Computed values

Within PET-OMat-S (machine-learned potential), Ga3Al2N2Sb3 (space group Cm, no. 8) is found to have a formation energy per atom of -0.11 eV per atom.

CoPtB2 (space group C2/m) was studied in DFT (r2SCAN), where its formation energy per atom equals -0.02 eV per atom.

Within vdW-DF-C09, Ru2RhNi2Al5 (space group P4mm, no. 99) (remark: doubtful: it includes the strain energy of another functional's geometry) is found to have a formation energy per atom of -0.71 eV per atom.

Within BEEF-vdW, an isolated sheet of Pt3TeS2Se3 (space group Cm, no. 8) (1-layer-thick film) (remark: doubtful: it includes the strain energy of another functional's geometry) is found to have a formation energy per atom of -0.27 eV per atom.

MoCo3 (space group Pmmn, no. 59) was studied in hybrid DFT (HSE06) (remark: doubtful: it includes the strain energy of another functional's geometry), where its formation energy per atom equals 0.27 eV per atom. Experiment gives MoCo3 (P63/mmc) a formation enthalpy of -21.2 kJ/mol, or -0.05493 eV/atom (298 K, solid-electrolyte emf data).

MnCo2Bi3S6 (space group C2/m) was studied in DFT (r2SCAN) (remark: doubtful), where its formation energy per atom equals -0.48 eV per atom.

Within optB88-vdW, inverse Heusler Fe2CoGe (remark: doubtful: it includes the strain energy of another functional's geometry) is found to have a formation energy per atom of -0.12 eV per atom.

U2ReAl3 (space group P63/mmc, no. 194) was studied in mBEEF (remark: doubtful), where its formation energy per atom equals -0.08 eV per atom.